formula	space group	case	experiment	theory	remark	highest Γ-point phonon frequency [cm^-1]
NaMg2AlS4	I-42m	-	-	PET-MAD-S 1.6 (machine-learned potential)	without LO-TO splitting	433
Y6C3Se2S	C2/m	+1.5% biaxial strain in the (001) plane, other dimensions held	-	DFT (r2SCAN)	without LO-TO splitting	444
RhAl3 intermetallic	#15	-	-	hybrid DFT (HSE06)	without LO-TO splitting	421
magnesium titanium oxide (MgTi2O4)	#227	under uniaxial strain of +2% in the [001] direction	-	DFT (r2SCAN)	without LO-TO splitting	643
C3BrN	#11	P = 2 GPa	-	rVV10	without LO-TO splitting	2235
lead cadmium iodide (Pb2CdI6)	#162	-0.75% equibiaxial strain in (0001)	-	r2SCAN+D3(BJ)	without LO-TO splitting	122
strontium lead selenide (Sr3PbSe4)	#123	+1% biaxial strain parallel to (001), zero out-of-plane strain	-	DFT (r2SCAN)	without LO-TO splitting	160
Ta3Au2 intermetallic	#139	-	-	PET-OMAD-S (machine-learned potential)	without LO-TO splitting	181
cadmium mercury zinc sulfide (CdHg3ZnS5)	#160	P = 1.5 GPa	-	Stillinger-Weber (force field)	without LO-TO splitting	458
copper cadmium arsenide (CuCdAs)	#186	-	-	PET-MAD-S 1.6 (machine-learned potential)	without LO-TO splitting	202
In2Al4N3As3	P3m1	on the lattice of Ga2Al4N3As3	-	DFT (PBEsol)	without LO-TO splitting	760
half-Heusler TiPdSn	-	-	-	DFT (r2SCAN)	without LO-TO splitting	219
cobalt monosilicide	#62	-	CoSi (P213): highest zone-centre phonon 420 cm⁻¹ (single crystal, infrared reflectivity)	DFT (r2SCAN)	without LO-TO splitting	469
LiRh2In intermetallic	#225	-	-	hybrid DFT (HSE06)	without LO-TO splitting	382
titanium tin telluride (TiSnTe4)	#82	-	-	DFT (PBEsol)	without LO-TO splitting	286
Pd5Hf	Cmmm	-	-	DFT (PBEsol)	without LO-TO splitting	207
WVS3Se	#156	+1% equibiaxial strain in (0001)	-	rVV10	without LO-TO splitting	391
NbMoSi4	C2/m	at 1.5 GPa	-	SevenNet-l3i5 (machine-learned potential)	without LO-TO splitting	460
Ge2Sn4Se5Te	#156	-1% equibiaxial strain in (11-20)	-	SevenNet-l3i5 (machine-learned potential)	without LO-TO splitting	176
Cd9Li intermetallic	#123	using the Ag9Li cell parameters	-	DFT (r2SCAN)	without LO-TO splitting	452
Ga4PNSb2	#38	-	-	DFT (PBEsol)	without LO-TO splitting	466
LaH2I	#164	-	-	r2SCAN+D3(BJ)	without LO-TO splitting	1049
HP-clinoenstatite magnesium metasilicate	-	P = 4 GPa	MgSiO3 (R-3) at ambient pressure: highest zone-centre phonon 802 cm⁻¹ (powder, 293 K, Raman spectroscopy)	DFT (r2SCAN)	without LO-TO splitting	1093
copper manganese tin oxide (CuMn2SnO6)	#146	-	-	PET-OMat-S (machine-learned potential)	without LO-TO splitting	561